HSE06 predicts that Cs2CaSe2 (space group Ibam) has a theoretical least direct gap of 3.55 eV. r2SCAN gives ordered CdSe0.5S0.5 (space group R3m, rhombohedral) a theoretical least direct gap of 1.14 eV. HSE06 gives AgAuO2 (space group P21/c) a theoretical least direct gap of 2.10 eV. HSE06 gives Ba2LaTaO6 (space group C2/m, monoclinic) a theoretical least direct gap of 5.21 eV. HSE06 gives rock-salt NaCl (space group Fm-3m, cubic) a theoretical least direct gap of 6.46 eV, a density of 2.15 g/cm³ and an energy above competing phases of -482 meV/atom. As measured, it has a band gap of 9.0 eV and a density of 2.17 g/cm³ (halite, 298 K). HSE06 gives HoCrO3 (space group Pnma) (remark: 4f levels left out) a theoretical least direct gap of 4.51 eV and a theoretical band gap with spin-orbit coupling of 4.41 eV. In the lab, it shows an optical gap of 3.29 eV (from a Tauc plot for direct transitions, at an unstated temperature, by diffuse reflectance, on a powder). r2SCAN predicts that indium gallium zinc oxide (space group R3m, rhombohedral) has a theoretical least direct gap of 1.74 eV. Experimentally, ZnInGaO4 (R-3m) has a band gap of 3.5 eV (single crystal). HSE06 predicts that chalcopyrite BeSiAs2 has a theoretical least direct gap of 1.65 eV, a theoretical band gap with spin-orbit coupling of 1.54 eV, a density of 4.12 g/cm³ and an energy above competing phases of -111 meV/atom. HSE06 gives Ba5Ga6O14 (space group Cmc2_1, orthorhombic) a theoretical least direct gap of 4.64 eV. HSE06 gives Bi2CdO2Se2 (space group P-4m2, tetragonal) a theoretical least direct gap of 2.16 eV. r2SCANh gives ordered BeSn0.5Ge0.5P2 (space group I-4, tetragonal) a theoretical least direct gap of 1.92 eV, a theoretical band gap with spin-orbit coupling of 1.63 eV, a density of 3.72 g/cm³ and an energy above competing phases of 15 meV/atom. HSE06 predicts that monoclinic GaAlO3 (space group C2/m) has a theoretical least direct gap of 5.22 eV, a density of 4.89 g/cm³ and an energy above competing phases of 1 meV/atom. In the lab, GaAlO3 (alloy, R-3c) shows a band gap of 6.45 eV (film, XPS energy-loss onset). HSE06 gives cesium fluorosulfate (space group P2_1/c, monoclinic) a theoretical least direct gap of 7.60 eV. HSE06 gives lithium magnesium germanate (space group Pmn2_1, orthorhombic) a theoretical least direct gap of 5.87 eV, a density of 3.37 g/cm³ and an energy above competing phases of -24 meV/atom. As measured, it has a band gap of 5.47 eV (orthorhombic Pmn2_1, powder, 300 K, diffuse reflectance spectroscopy). HSE06 predicts that Cu2CdSnSeS3 (space group Cm, monoclinic) has a theoretical least direct gap of 0.99 eV. HSE06 gives Zn2Sn3O8 (space group C2/m) a theoretical least direct gap of 3.25 eV and a theoretical band gap with spin-orbit coupling of 3.13 eV.